CdAs2S4 in R-3m by HLE16 → me* 0.28 m_e
hexagonal ZnSe, -2.25% uniaxial deformation along [1-100], cell otherwise fixed by DFT-PBEsol → me* 0.10 m_e [experiment: unstrained ZnSe (F-43m): electron mass 0.13 m_e]